Crystal	Space group	System	measured	Theory	Remark	Highest phonon wavenumber at q = 0 (without LO–TO splitting) [cm^-1]
Ti3Pt4	I4/mmm, No. 139	-0.8% uniaxial strain along [100]	-	r²SCAN	without LO-TO splitting	272
YGaV2O8	I-4, No. 82	on the lattice of YScV2O8	-	GGA-PBEsol	without LO-TO splitting	799
Ba2TiSnO6	Fm-3m, No. 225	-	-	r²SCAN	without LO-TO splitting	756
CsPbBr3	R-3c, No. 167	+1.5% biaxial strain in the (0001) plane	-	HSE	without LO-TO splitting	150
SrPdPt2O6	Cmmm, No. 65	+4.5% biaxial strain in the (100) plane	-	SevenNet-0 (machine-learned potential)	without LO-TO splitting	643
CrPd4	I4/m, No. 87	-	-	r²SCAN	not the ground state; without LO-TO splitting	203
Ta3NbRh4	I4/mmm	-	-	HSE12s	without LO-TO splitting	236
CrS	P6_3/mmc, No. 194	-	-	MACE-MPA-0 (machine-learned potential)	not the ground state; without LO-TO splitting	226
Zr6RuIn2	P-62m, No. 189	-	-	GGA-PBEsol	without LO-TO splitting	201
InGa3P3Sb	Pm	+2.25% shear strain between [010] and [100]	-	HSE	without LO-TO splitting	350
Be3Zn3S5Se	P3m1, No. 156	+1% biaxial strain in the (0001) plane	-	GGA-PBEsol	without LO-TO splitting	619
MgHfAu2	Fm-3m	on the lattice of MgHfPd2	-	GGA-PBEsol	without LO-TO splitting	279
MgCd2HgTe4	P-42m, No. 111	-	-	r²SCAN	without LO-TO splitting	246
TaCu3	Pm-3m, No. 221	on the lattice of VCu3	-	WC	without LO-TO splitting	231
B4PAsSb2	I-42m, No. 121	-	-	GGA-PBEsol	without LO-TO splitting	699
Au3Cu	Pm-3m, No. 221	-2% biaxial strain in the (110) plane	-	EAM (force field)	without LO-TO splitting	186
Cr2Pt3	I4/mmm, No. 139	-	-	r²SCAN	doubtful: it relaxed to a cell whose proportions differ from the given one's by over 8%; without LO-TO splitting	254
SrRh2Sb2	P3_221, No. 154	-	-	PET-MAD-S 1.6 (machine-learned potential)	without LO-TO splitting	266
CsAuC2	P42/mmc	-	CsAuC2 (P4/mmm): highest zone-centre phonon = 1993 cm⁻¹ (powder, Raman)	GGA-PBEsol	without LO-TO splitting	1993
BaY2O4	Cmcm	-	-	PET-MAD-S 1.6 (machine-learned potential)	without LO-TO splitting	582
In3GaPSb3	R3m, No. 160	at 1 GPa	-	r²SCAN	without LO-TO splitting	308
Xe	P6_3/mmc, No. 194	at 1.5 GPa	-	sX-LDA	without LO-TO splitting	76
L12-ordered Fe3Pt	-	+2.4% biaxial strain in the (110) plane	-	HSE	without LO-TO splitting	277
Ga4AsBi3	P-43m	-	-	SevenNet-0 (machine-learned potential)	without LO-TO splitting	179